Compound  Symmetry  Method  Remark  Heat of formation [eV/atom]  measured
monoclinic GeSn$_4$SiN$_8$  Pm, no. 6  GGA-PBEsol  doubtful  -0.02  -
BiSbSe3  R3m  PET-MAD-S 1.6+D3(BJ) (machine-learned potential)  -  -0.37  -
orthorhombic HfZr$_3$C$_3$N  Amm2, no. 38  GGA-PBE  -  -1.19  -
monoclinic In$_2$Ga$_2$Te$_2$SeS  Cm, no. 8  MACE-MPA-0+D3(BJ) (machine-learned potential)  -  -0.43  -
monoclinic Ni$_3$Al$_5$  C2/m, no. 12  GGA-PBE  doubtful: it includes the strain energy of another functional's geometry  -0.33  -
rhombohedral Li$_4$TaNb$_3$O$_{12}$  R3, no. 146  MACE-MPA-0 (machine-learned potential)  -  -2.70  -
B2 iron monoaluminide  -  GGA-PBE  -  -0.31  formation enthalpy -50 kJ/mol (thermochemical measurement)
CsCl-type MgAu  -  GGA-PBEsol  -  -0.62  -